{"compound": "MoN", "space_group": "No. 156", "system": "neutral point defect Vac_Mo, periodic cell with 36 atoms", "method": "r2SCAN", "density of states within about 0.4 eV of the Fermi energy [states/eV per atom]": 0.442}
{"compound": "MgCdTe2", "space_group": "No. 160", "system": "(11-20) slab, slab thickness = 9.2 Å", "method": "PET-OMAD-S (machine-learned potential)", "surface formation energy [J/m²]": 0.29}
{"compound": "Al4GeO8", "space_group": "No. 12", "system": "(001) slab, slab thickness = 7.6 Å", "method": "PBEsol", "nearest-neighbor distance averaged over all atoms [angstrom]": 1.793, "separation of the film's two opposite outermost atomic planes [angstrom]": 6.780, "minimum interatomic distance [angstrom]": 1.729}
{"compound": "SnSi5Ge6", "space_group": "No. 156", "method": "PBE", "lattice parameter a [angstrom]": 4.033, "cell length c [angstrom]": 19.76}
{"compound": "Mg2PtSi", "space_group": "No. 194", "system": "(10-10) slab, slab thickness = 7.4 Å", "method": "LDA", "surface formation energy [J/m²]": 1.63}
{"compound": "Hf3Si3N8", "space_group": "Imm2", "method": "revTPSS", "remark": "doubtful: it includes the strain energy of another functional's geometry", "E_form [eV/atom]": -1.11}
{"compound": "Al4Co", "space_group": "No. 2", "method": "PBE", "density ρ [g cm⁻³]": 3.809, "nearest-neighbor distance averaged over all atoms [angstrom]": 2.516, "average distance from Al to its 8 nearest neighbors [angstrom]": 2.696}
{"compound": "Cu2ClI", "space_group": "No. 26", "method": "PET-OMAD-S (machine-learned potential)", "average volume per atom [Å³/atom]": 22.3}
{"compound": "ZrO2", "system": "thin (010)-oriented layer, around 8 angstroms thick, outermost zirconium swapped out for titanium", "method": "revPBE", "E_vac − E_VBM [eV]": 4.90}
{"compound": "SnGeSb2", "space_group": "R3m", "system": "Se substituting for Sb (next to 1 Ge and 3 Sn), 12.5% Se", "method": "PBEsol", "density of states within about 0.4 eV of the Fermi energy [states/eV per atom]": 0.344}
{"compound": "Mo2WO9", "space_group": "No. 65", "method": "PBE", "density ρ [g cm⁻³]": 4.720, "nearest-neighbor distance averaged over all atoms [angstrom]": 1.911, "lattice parameter a [angstrom]": 7.428, "lattice parameter b [angstrom]": 12.89, "cell length c [angstrom]": 3.820, "average distance from W to its 6 nearest neighbors [angstrom]": 1.914}
{"compound": "In2GaN3", "space_group": "No. 36", "system": "(100) slab, slab thickness = 5.2 Å", "method": "PBE", "E_vac − E_VBM [eV]": 4.89}
{"compound": "Zn2InAl3O8", "space_group": "No. 1", "system": "neutral point defect Vac_O (site 5 of 8), periodic cell with 28 atoms", "method": "PBEsol", "average displacement of first-nearest-neighbor atoms away from the defect site [angstrom]": -0.086, "maximum atomic displacement in the host lattice [angstrom]": 0.267}
{"compound": "NaBiTe2", "space_group": "No. 166", "method": "HSE06", "calculated maximum gap around the Fermi energy [eV]": 1.749, "calculated HOMO-LUMO energy gap ΔEHL [eV]": 1.749}
{"compound": "Sb2SeTe2", "space_group": "R3m", "system": "sheet, 3 layers", "method": "PBE0@PBE", "remark": "doubtful", "electron affinity χ [eV]": 3.82}
{"compound": "Ta2W3Mo", "space_group": "No. 35", "system": "(010) slab, slab thickness = 6.8 Å", "method": "PBEsol", "nearest-neighbor distance averaged over all atoms [angstrom]": 2.703, "separation of the film's two opposite outermost atomic planes [angstrom]": 4.627, "minimum interatomic distance [angstrom]": 2.668}
{"compound": "tetragonal SnO", "system": "two-dimensional (2D) nanosheet, 4L", "method": "PBE+D3(BJ)", "cleavage energy Ecl [J/m²]": 0.57}
{"compound": "Fe2P2S3Se3", "space_group": "No. 8", "system": "two-dimensional (2D) nanosheet, 2L", "method": "rVV10", "remark": "doubtful", "WF [eV]": 5.18}
{"compound": "rocksalt GaAs", "space_group": "No. 225", "method": "SCAN", "average volume per atom [Å³/atom]": 18.8, "experiment": "GaAs (F-43m): volume = 22.59 Å³/atom (diffraction)"}
{"compound": "Al2ZrO5", "space_group": "Cmcm", "method": "SevenNet-0 (machine-learned potential)", "average volume per atom [Å³/atom]": 11.6}
{"compound": "LiAg", "space_group": "No. 141", "system": "(001) slab, slab thickness = 6.0 Å", "method": "PBEsol+D3", "remark": "doubtful", "density of states within about 0.2 eV of the Fermi energy [states/eV per atom]": 0.385}
{"compound": "W3MoO12", "space_group": "P4", "system": "Nb substituting for W (site 1 of 3), 1 in 6", "method": "PBE", "remark": "doubtful", "substitution energy [eV]": 0.19}
{"compound": "NbAsI", "space_group": "Cm", "method": "MACE-MPA-0 (machine-learned potential)", "E_form [eV/atom]": -0.27}
{"compound": "LaAl2Ge2", "space_group": "P-3m1", "system": "(11-20) surface, 6.5 Å film", "method": "PBE", "WF [eV]": 3.63}
{"compound": "Sc2GeHfO7", "space_group": "Cm", "system": "(010) surface, 13.2 Å film", "method": "PBEsol", "electron affinity χ [eV]": 2.86}
{"compound": "Ti2HfCN2", "space_group": "No. 139", "system": "neutral point defect Hf_Ti, pure-element reservoirs, 30-atom supercell", "method": "PBEsol", "remark": "doubtful", "formation enthalpy [eV]": -0.16}
{"compound": "Sb4S3Se3", "space_group": "No. 31", "system": "two-dimensional (2D) nanosheet, 1 monolayer", "method": "PBE+D3(BJ)", "E_form [eV/atom]": -0.19}
{"compound": "W2MoS6", "space_group": "No. 8", "system": "two-dimensional (2D) nanosheet, 1 monolayer", "method": "PBE+D3(BJ)", "E_form [eV/atom]": -0.89}
{"compound": "gray As", "system": "point defect Bi_As, site fraction 1/32", "method": "LDA", "remark": "doubtful: it includes the strain energy of another functional's geometry", "substitution energy [eV]": 0.36}
{"compound": "TaCrMoC3", "space_group": "P3m1", "system": "under +1% of biaxial strain in the (0001) plane", "method": "PBE", "density of states within about 0.4 eV of the Fermi energy [states/eV per atom]": 0.506, "spin polarization around the Fermi energy [%]": 9.74, "largest local magnetic moment (spin contribution) [μB]": 1.594}
{"compound": "Hf2SSe3", "space_group": "No. 12", "system": "two-dimensional (2D) nanosheet, 1 monolayer", "method": "r2SCAN", "electron affinity χ [eV]": 5.05}
{"compound": "PbSn4", "space_group": "No. 119", "system": "(100) slab, slab thickness = 4.7 Å", "method": "r2SCAN+SOC", "remark": "doubtful", "density of states within about 0.2 eV of the Fermi energy [states/eV per atom]": 0.390}